r2SCAN+rVV10 run on AuCu3-type ThSn3 (Pm-3m), no spin finished: cell volume per atom = 26 Å³ per atom; vs observed: ThSn3 (Pm-3m): volume 26.31 Å³/atom (diffraction)
r2SCAN+rVV10 run on Cs2Ge3O9Ti (R32) finished: formation energy = -2.3 eV atom⁻¹
HSE06 run on AlN (P63/mmc) finished: magnetic moment per atom = 0.0 μB per atom
PBEsol run on HgTlBi (P3m1) finished: calculated density = 12.27 g/cm^3, electronic density of states at the Fermi level N(EF) = 0.43 per eV per atom
r2SCAN run on AsNbRu (F-43m) finished: static dielectric constant ε0 = 34
r2SCAN+rVV10 run on KRbTe (P4/nmm) finished: calculated density = 3.23 g/cm^3, decomposition energy ΔEd (compound minus competing phases) = 33 meV atom⁻¹, E_coh = 2.61 eV atom⁻¹
r2SCAN+rVV10 run on C2CaN2S2 (P42/nmc) finished: static dielectric constant ε0 = 8
r2SCAN run on InK2Pd2 (P4/nmm) finished: cell volume per atom = 40 Å³ per atom
PBEsol run on CsCl-type LuPd, wavelength: 633, thickness: 10 finished: minimum plasma frequency over polarization directions = 6.97 eV, reflectivity at 633 nm = 69 %, −ε′/ε″ (633 nm) = 1.38, L* colour parameter = 75, a* (redness/greenness) = 14, b* component in CIE L*a*b* color space = 19
r2SCAN run on Be4B (P-3m1) finished: calculated density = 2.04 g/cm^3, decomposition energy ΔEd (compound minus competing phases) = 346 meV atom⁻¹, E_coh = 3.96 eV atom⁻¹, electronic density of states at the Fermi level N(EF) = 0.15 per eV per atom; vs observed: Be4B (tetragonal, P4/nmm): density 1.94 g/cm³ (theoretical density)
anisotropic Eliashberg theory in r2SCAN run on Lu2RuZn (P4/mmm) finished: anisotropic Migdal–Eliashberg critical temperature Tc calculated with r²SCAN = 0.4 K
PBEsol run on CTeZr3 (Cmcm) finished: calculated density = 7.51 g/cm^3, electronic density of states at the Fermi level N(EF) = 0.36 per eV per atom